DFT results

Task: estimate the PBEsol result for ilmenite-type zinc metastannate.
Answer: mean electron mass 0.19 m_e

Task: estimate the LDA result for indium(I) bromide (InBr) (No. 63) (ε_[100] = -1%, uniaxial).
Answer: volume 28 Å³/atom
Experimentally, unstrained InBr (Cmcm) has a volume of 32.67 Å³/atom (diffraction).

Q: What does Stillinger-Weber (force field) give for Cd2Zn2S3Se (No. 160)?
A: The lowest optical phonon at the zone centre (negative if imaginary) is 30.98 cm⁻¹.

Task: estimate the r²SCAN result for WMo3N4 (No. 10) (ε_biax = +1.2% in the (010) plane).
Answer: lattice constant a 4.985 Å, lattice constant b 2.822 Å, lattice constant c 5.764 Å, density 10.80 g/cm³, mean distance to the nearest neighbour 2.179 Å and shortest distance from Mo to its first shell of neighbours 2.183 Å

Q: What does MACE-MPA-0+D3(BJ) (machine-learned potential) give for SbSI (Pnma) (+2% biaxial strain in the (001) plane)?
A: The volume is 30 Å³/atom.
Experimentally, unstrained SbSI (Pnma) has a volume of 29.49 Å³/atom (diffraction).

Q: What does LDA give for Ta2O5 (Cmmm) (remark: doubtful)?
A: The mean electron mass is 0.38 m_e.

Task: estimate the revPBE result for tetragonal tantalum (No. 136).
Answer: density of states within about 0.4 eV of the Fermi level 0.860 states/eV per atom

Q: What does revPBE give for covellite copper(II) sulfide (ε_[0001] = +2.4%, uniaxial)?
A: The volume is 18 Å³/atom.
Experimentally, unstrained CuS (P63/mmc) has a volume of 16.96 Å³/atom (295 K, diffraction).

Q: What does RPBE give for Au3NbSe3S (No. 160) (remark: doubtful: it includes the strain energy of another functional's geometry)?
A: The energy of formation is -0.4 eV/atom.

Task: estimate the HSE06@PBE result for HZO (HfZrO4) (No. 115) (at 3 gigapascals).
Answer: computed smallest direct gap 6.367 eV

Q: What does LDA give for delta-MoN (P63mc) (+0.75% uniaxial strain along [0001])?
A: The density of states within about 0.4 eV of the Fermi level is 0.417 states/eV per atom.

Task: estimate the PBEsol result for Ge2Bi2STe4 (Cm).
Answer: volume 30 Å³/atom